DFT results

Crystal & Symmetry & experiment & Functional & Volume [Å³ per atom] \\
\hline
Zr3C2Sb & P63/mmc & - & r²SCAN & 16 \\
Sc$_5$O$_2$ & C2/c, no. 15 & - & r²SCAN & 17 \\
CaGa2Sb2O7 & R32 & - & r²SCAN & 16 \\
ZrCuGe$_2$ & P4/nmm, no. 129 & - & r²SCAN & 16 \\
BaBi2Ta2O9 & I4/mmm & volume = 14.09 Å³/atom (diffraction) & r²SCAN & 14 \\
Mg$_2$TeSe & R3m, no. 160 & - & r²SCAN+rVV10 & 30 \\
Zn3Al2S6 & C2 & - & r²SCAN & 20 \\
MnCo$_2$Ga$_8$ & Cmmm, no. 65 & - & r²SCAN & 16 \\
L12 Fe$_3$Ge & - & Fe3Ge (P63/mmc): volume = 12.21 Å³/atom (diffraction) & r²SCAN & 12 \\
SrSc$_2$Te$_4$ & Pnma, no. 62 & - & r²SCAN & 31 \\
CaGa$_4$O$_7$ & C2/c, no. 15 & volume = 13.36 Å³/atom (diffraction) & r²SCAN & 14 \\
Y$_2$Si & I4/mmm, no. 139 & - & r²SCAN & 25 \\